Crystal & Symmetry & System & Theory & Remark & Result & experimental value \\
\hline
CsAlTe2 & I4/mcm & (101) surface, 13.9 Å film & DFT-PBEsol & - & theoretical E$_g$^dir 2.204 eV & - \\
Al$_2$AsP & Pca2$_1$, no. 29 & - & hybrid DFT (HSE06) & - & average volume per atom 20 Å^3/atom & - \\
Pd3In7 & Im-3m & Bi substituting for Pd, 1 in 12 & AM05 & - & electronic density of states near the Fermi level (within about 0.4 eV) 0.296 states/eV per atom & - \\
open-framework silicon (Si24) & - & - & DFT (r2SCAN) & - & lattice parameter along the a axis 3.829 Å; cell length b 10.71 Å; unit-cell parameter c 12.68 Å & a = 3.818, b = 10.692, c = 12.637 Å (powder X-ray diffraction, on the paper's own axes) \\
rock-salt lead telluride & Fm$\bar{3}$m, no. 225 & Pt substituting for Pb, site fraction 1/16 & SCAN+rVV10 & doubtful: the moment doesn't fit the electron count, so bands are partly filled on this k-mesh & M$_{tot}$ per cell 0.500 μB; maximum atom-resolved spin moment 0.121 μB & - \\
SrMgPdGe2 & I-4m2 & Cd substituting for Pd, 1 in 5 & DFT-PBEsol & - & electronic density of states near the Fermi level (within about 0.4 eV) 0.285 states/eV per atom & - \\
Ir2Cu3 & R-3m & (10-11) surface, 4.6 Å film & SOGGA & - & electronic density of states near the Fermi level (within about 0.2 eV) 1.063 states/eV per atom & - \\
Cu3Nb2O8 & P-1 & Ga substituting for Nb, 1 in 4 & DFT (r2SCAN) & not the ground state; doubtful: two programs disagree under PBEsol & M$_{tot}$ per cell 4 μB & - \\